DFT results

Within r²SCAN, tetragonal YCo2Ge2 (I4/mmm, #139) is found to have a net spin moment of 0.00 Bohr magnetons per atom.
CsCl-type RuSi was studied in r²SCAN, where its r2SCAN λ⟨ω²⟩ with spin-orbit correction where applied equals 104 meV² and its logarithmically averaged phonon energy ħω_log equals 19.2 meV.
The (10-10) surface of Chevrel-phase YMo6S8 (R-3) was studied in r²SCAN, where its surface energy σ equals 0.74 J m⁻².
Within HSE, orthorhombic La(CN2)F (Cmcm, #63) is found to have a ΔHf of -1.77 eV/atom.
monoclinic HoRuSi2 (P21/m, #11) was studied in r²SCAN, where its V/N equals 17.4 Å3/atom.
Mg3Ga2Se6 (R3) was studied in HSE, where its calculated band-gap energy equals 2.38 eV.
The (01-15) face of rhombohedral Al2Hf5N3 (R-3m, #166) was studied in r²SCAN, where its surface energy σ equals 1.83 J m⁻².
tetragonal La4Cu5Sb8 (P4mm, #99) was studied in r²SCAN, where its width of the spectral range with hyperbolic behavior equals 0.66 eV, its metric chroma (C*) equals 1, its color coordinate L* equals 76, its CIE a* equals 1, its b* value equals -1 and its smallest principal value of ħω_p equals 0.53 eV.
Measurements on La3Ir3O11 (Pn-3) find a volume of 12.60 Å³/atom (diffraction). Within r²SCAN, cubic La3Ir3O11 (Pn-3, #201) is found to have a V/N of 12.6 Å3/atom.
monoclinic Ca2MnSbO6 (C2/m, #12) was studied in r2SCAN+U, where its incompressibility equals 150 GPa.
cubic FeCo10B3 (Fm-3m, #225) was studied in r²SCAN, where its ρ_calc equals 8.13 g cm⁻³, its signed distance to the hull of all other phases (positive above) equals 71 meV/atom, its atomization energy per atom equals 5.12 eV/atom and its DOS(EF) equals 0.95 per eV per atom.
Within r2SCAN, with a whole hole, orthorhombic SrO3 (Aea2, #41) (element: O, hole: whole) is found to have an O K-edge energy at the first inflection point (full core hole) of 531.1 eV, a full-core-hole first-peak position in O 1s XAS of 531.5 eV, an O K-edge XANES first-peak cross section (full core hole) of 2.571 Mb and an energy of the strongest O K-edge peak (full core hole) of 531.5 eV.
ScZr3N4 (Cmmm) (spin-orbit: if heavy) was studied in phonons alone in r2SCAN, at 300 K, where its intrinsic (phonon-limited) resistivity ρe-ph at T = 300 K (r²SCAN plus SOC correction, if any) equals 16.59 μΩ-cm and its conduction-electron mean free path at 300 K calculated with r2SCAN plus any correction for spin-orbit interaction equals 5.7 nm.
Within r²SCAN, orthorhombic YMg2In3 (Immm, #71) (remark: the magnetic order is undecided) is found to have a net spin moment of 0.08 Bohr magnetons per atom.
Within r2SCAN0, two-layer pseudowollastonite (CaSiO3) (C2/c) is found to have a high-frequency dielectric constant ε∞ of 2.56, a lowest zone-center optical phonon frequency of 82 cm^-1 and a top of the phonon spectrum at Γ with the LO–TO correction applied of 1207 cm^-1.
orthorhombic ordered TiGe0.5Si1.5 (C2221, #20) was studied in r²SCAN, where its elastic shear modulus equals 114 GPa and its tensile modulus equals 269 GPa.
La5Se4Br (R-3m) was studied in r2SCAN, with independent particles, where its extinction coefficient κ of the film at a wavelength of 365 nm equals 0.42 and its film refractive index at 365 nm equals 1.39.
Within HSE06, with r2SCAN's spin-orbit correction, orthorhombic HfZr2N4 (Pnma, #62) (wavelength: 430, thickness: 500, diameter: 20, bias: 1.2, gap: HSE06, bands: semilocal) is found to have a calculated photodiode band gap of 1.98 eV.
Within r²SCAN, tetragonal Nb2AuAl3 (P4/mmm, #123) is found to have a width of the spectral range with hyperbolic behavior of 0.00 eV, a metric chroma (C*) of 4, a color coordinate L* of 79, a CIE a* of 1, a b* value of 4 and a smallest principal value of ħω_p of 4.24 eV.
Within derived from Eliashberg theory (on r2SCAN's linear response, with PBEsol's spin-orbit correction), CaF2-type PtAl2 is found to have a superconducting thermodynamic critical field Bc at T = 0 K of 4 mT.
Within r²SCAN, the (10-10) face of hexagonal CaZnOSe (P63mc, #186) is found to have an E_vac − E_VBM of 5.22 eV.
The (012) face of orthorhombic BiGaO3 (Pcca, #54) was studied in r2SCAN+rVV10, where its surface energy σ equals 0.85 J m⁻².
The (110) face of tetragonal Cu2CdO4 (I41/a, #88) was studied in r2SCAN+U, where its surface energy σ equals 1.31 J m⁻².
orthorhombic Ta3ZnN (Cmcm, #63) was studied in r²SCAN, where its V/N equals 14.1 Å3/atom.
Within r2SCAN+rVV10, CsAuSiS3 (C2/m) is found to have a ρ_calc of 4.49 g cm⁻³, a signed distance to the hull of all other phases (positive above) of -5 meV/atom and an atomization energy per atom of 4.03 eV/atom.
Within r²SCAN, the (001) face of arsenopyrite-type IrN2 is found to have a surface energy σ of 1.78 J m⁻².
Within r²SCAN, orthorhombic TmAcO3 (Pnma, #62) is found to have an incompressibility of 151 GPa.
orthorhombic CsNdHgSe3 (Cmcm, #63) was studied in Boltzmann equation in r2SCAN, where its fractional contribution of intermode tunnelling to κph at T = 300 K from the phonon Boltzmann equation in r2SCAN equals 12.18 %, its lattice thermal conductivity anisotropy κ_max/κ_min at 300 K (r2SCAN) equals 3.4, its κ_lat along the lowest-conductivity axis (T = 300 K, r²SCAN) equals 0.31 W/m-K, its mean relative phonon linewidth at 300 K (r2SCAN) equals 4.0 % and its average κL at 300 K (BTE, r2SCAN) equals 0.71 W/m-K.
monoclinic Rh5B2 (C2/c, #15) was studied in anisotropic Eliashberg theory in r2SCAN, where its anisotropic Eliashberg Tc (r2SCAN) equals 2.9 K.
The (131) surface of CaFe2O4 (Cmcm) was studied in r²SCAN, where its surface energy σ equals 0.98 J m⁻².
rhombohedral Sn3WO6 (R-3, #148) was studied in r²SCAN, where its elastic shear modulus equals 27 GPa and its tensile modulus equals 71 GPa.
Within r2SCAN+rVV10, triclinic CeHf7O16 (P1, #1) is found to have a ΔHf of -3.81 eV/atom.